DFT results

* rhombohedral Y₂CSe in R3m: DFT-r2SCAN V/N 20.3 Å³/atom
* cubic ordered In₀.₇₅Al₀.₂₅P in P-43m: GW (G0W0@r2SCAN) calculated VBM–CBM gap 2.11 eV [lab value: In0.75Al0.25P (alloy, P63mc): band gap = 2.05 eV (nanostructure, 300 K, cathodoluminescence)]
* trigonal NaCdInBr₆ in P312: r2SCAN+rVV10 me* 0.41 m₀
* Ti(SO3)2 in P21/c: r2SCAN+U effective electron mass along a* 1.8 m₀, me* along b 2.6 m₀, effective electron mass in the c direction 3.8 m₀